Within HSE12s, InGa2Al2P5 (I-4m2, no. 119) is found to have a calculated electronic band gap of 2.1 eV.
rhombohedral erbium oxide fluoride was studied in PBEsol, where its maximum local spin moment equals 2.874 Bohr magnetons.
Within HSE06, Ru3AlNi2 (P3m1, no. 156) (remark: without LO-TO splitting) is found to have a highest phonon wavenumber at q = 0 (without LO–TO splitting) of 380 cm-1.
Within PBEsol, LaCuSnS3 (Ama2, no. 40) is found to have a hole effective mass (harmonic mean over directions) of 0.765 mₑ, a G_H of 16.65 GPa, a Hill-averaged Young's modulus of 43.29 GPa, a polycrystalline Poisson's ratio ν (Hill average) of 0.300 and a longitudinal wave speed c_L in a polycrystal of 3.392 km s⁻¹.
Within PBEsol, Cd3Sn2Te5 (C2/m) is found to have a formation energy from the elements of -0.3 eV per atom.
Within vdW-DF3-opt2, ordered AgI0.25Cl0.75 (Pm-3m, no. 221) is found to have a compression modulus of 49 GPa.
Al2C (P63/mmc, no. 194) was studied in PET-MAD-S 1.6 (machine-learned potential) (remark: without LO-TO splitting), where its highest phonon wavenumber at q = 0 (without LO–TO splitting) equals 612 cm-1.
NiAg4Sn (C2/m, no. 12) (at the lattice parameters of PdAg4Sn) was studied in PBEsol, where its minimum optical phonon frequency ω_min at the Γ point (imaginary modes negative) equals 48.78 cm-1.
Within r2SCAN+D3(BJ), beta-InSe (P63/mmc) (+0.5% uniaxial strain along [11-20]) is found to have an atomic volume of 30 Å^3/atom.
Within PBEsol, Nb3V2Cr (Cmmm, no. 65) (+1.2% biaxial strain parallel to (001)) is found to have an atomic volume of 15 Å^3/atom.
Within HSE06+D3(BJ), HfZrTiSe6 (P312, no. 149) is found to have a calculated smallest valence-to-conduction band gap at the same k-point of 1.212 eV, a G_H of 33.10 GPa, a Hill-averaged Young's modulus of 79.63 GPa, an elastic constant C11 of 133.1 GPa, an elastic constant C12 of 27.01 GPa and an elastic constant C13 of 12.55 GPa.
Within SOGGA, ScAgS2 (P3m1, no. 156) is found to have a hole effective mass (harmonic mean over directions) of 0.430 mₑ.
Within vdW-DF-cx, Ge4SSeTe2 (R3m, no. 160) (biaxially strained by -1.5% in the (0001) plane, cell otherwise fixed) is found to have a calculated smallest valence-to-conduction band gap at the same k-point of 0.611 eV.
Within SevenNet-l3i5 (machine-learned potential), ordered Cd0.8Zn0.2S (I-4m2, no. 119) is found to have a G_H of 16.66 GPa, a Hill-averaged Young's modulus of 45.48 GPa, an elastic constant C11 of 82.67 GPa, an elastic constant C12 of 34.30 GPa, an elastic constant C13 of 50.08 GPa and an elastic constant C33 of 73.48 GPa.
Within PBEsol, NaPtPS2O2 (Ima2, no. 46) is found to have a formation energy from the elements of -1.1 eV per atom.
SbAsO4 (I41/a) was studied in HSE06 (remark: without LO-TO splitting), where its highest phonon wavenumber at q = 0 (without LO–TO splitting) equals 814 cm-1.
Cd3Zn5S5Se3 (P3m1, no. 156) (at the lattice parameters of Mg3Zn5S5Se3) was studied in PBEsol (remark: without LO-TO splitting), where its highest phonon wavenumber at q = 0 (without LO–TO splitting) equals 349 cm-1.
MgHg4S4Se (R3m, no. 160) (biaxially strained by +1.6% in the (0001) plane, cell otherwise fixed) was studied in r2SCAN+D3(BJ), where its E_strained − E_unstrained equals 5.342 meV/atom and its average in-plane normal stress (+ tensile, − compressive) equals 2.022 GPa.
Within PET-OMat-S (machine-learned potential), La2NiZn (Fm-3m, no. 225) (remark: without LO-TO splitting) is found to have a highest phonon wavenumber at q = 0 (without LO–TO splitting) of 129 cm-1.
Within MS-B86bl, RbOsF6 (R-3m) (remark: doubtful) is found to have a hole effective mass (harmonic mean over directions) of 9.226 mₑ.
Mg2Zn2SSe3 (P3m1) (-2% uniaxial strain along [11-20]) was studied in r2SCAN, where its calculated smallest valence-to-conduction band gap at the same k-point equals 2.101 eV.
Within r2SCAN, K2HfCl2I4 (C2/m, no. 12) (-1.2% uniaxial deformation along [001]) is found to have an E_strained − E_unstrained of 0.374 meV/atom and a uniaxial stress (+ tensile, − compressive) of -0.270 GPa.
Within LDA, RuRhZnSn (F-43m, no. 216) is found to have a near-Fermi-level density of states (DOS, window half-width ≈ 0.2 eV) of 0.307 states/eV per atom and a Fermi-surface average of v_F of 7.385 10⁵ m/s.
TiNbAl (P63/mmc, no. 194) was studied in SevenNet-l3i5 (machine-learned potential), where its formation energy from the elements equals -0.3 eV per atom.
Within LDA, Ba6S5Te (C2/m, no. 12) (+4.5% shear, axes [001] and [010]) is found to have a calculated electronic band gap of 1.7 eV.
Mo3S4SeTe (Cm, no. 8) was studied in HISS, where its calculated electronic band gap equals 1.4 eV.
PoCl (C2/m) was studied in LDA (remark: doubtful: it relaxed to a cell whose proportions differ from the given one's by over 8%), where its G_H equals 13.69 GPa, its Hill-averaged Young's modulus equals 34.82 GPa and its polycrystalline Poisson's ratio ν (Hill average) equals 0.272.
C15 LaNi2 (Fd-3m, no. 227) was studied in HSEsol, where its calculated electronic band gap equals 0.0 eV. Measurements on LaNi2 (phase not stated) find a band gap of 0 eV (a metal, no gap).
Within vdW-DF3-opt2, TiSSe (Pmn21, no. 31) is found to have a calculated electronic band gap of 0.0 eV.
CsLiCdO2 (C2/m, no. 12) was studied in PBEsol, where its formation energy from the elements equals -1.4 eV per atom.
Within SevenNet-l3i5 (machine-learned potential), Ge3Si7 (Imm2) (+1% uniaxial strain along [010]) (remark: without LO-TO splitting) is found to have a highest phonon wavenumber at q = 0 (without LO–TO splitting) of 441 cm-1. In the lab, Ge3Si7 (alloy, Fd-3m) shows a highest zone-centre phonon of 499 cm⁻¹ (film, Raman).
Ti2Si3C5 (P3m1) was studied in PET-MAD-S 1.6 (machine-learned potential) (remark: without LO-TO splitting), where its highest phonon wavenumber at q = 0 (without LO–TO splitting) equals 895 cm-1.